La3Al2O7 [I4/mmm]
functional: r2SCAN
bulk modulus B: 189 GPa

BaMgF$_4$ [C2/c]
functional: r2SCAN
bulk modulus B: 65 GPa
observed: BaMgF4 (orthorhombic, Cmc21): bulk modulus = 60.65 GPa (293 K, adiabatic, Hill average of single-crystal constants, ultrasonic pulse)

cubic SrMnO$_3$
functional: r2SCAN
bulk modulus B: 193 GPa
observed: SrMnO3 (4-layer polytype, P63/mmc): bulk modulus = 115.6 GPa (powder, synchrotron XRD in diamond anvil cell)

Li2Ni3Zn4 [P-3m1]
functional: PBEsol
bulk modulus B: 115 GPa

Cs$_2$LiGaF$_6$ [P-3m1]
functional: r2SCAN
bulk modulus B: 29 GPa

SmCrO$_3$ [Pnma]
functional: r2SCAN+U
bulk modulus B: 201 GPa

LiGeBO$_4$ [I-4]
functional: r2SCAN
bulk modulus B: 98 GPa

PtSnSi [R-3m]
functional: r2SCAN+rVV10
bulk modulus B: 95 GPa

Mg$_2$TeO$_5$ [Cmcm]
functional: r2SCAN
bulk modulus B: 132 GPa

Ba$_2$Ir$_5$B$_4$ [Fmmm]
functional: r2SCAN
bulk modulus B: 180 GPa

BaZnPF [P4/nmm]
functional: r2SCAN
bulk modulus B: 60 GPa

Pt$_5$Ga$_2$Al [Pbam]
functional: r2SCAN
bulk modulus B: 209 GPa

La2Os [Pnma]
functional: r2SCAN
bulk modulus B: 58 GPa

Gd$_2$Ge$_2$O$_7$ [P1]
functional: r2SCAN
bulk modulus B: 121 GPa

Li$_2$VF$_5$ [C2/c]
functional: r2SCAN+U
bulk modulus B: 60 GPa

Ti5CO2N2 [C2/m]
functional: r2SCAN
bulk modulus B: 256 GPa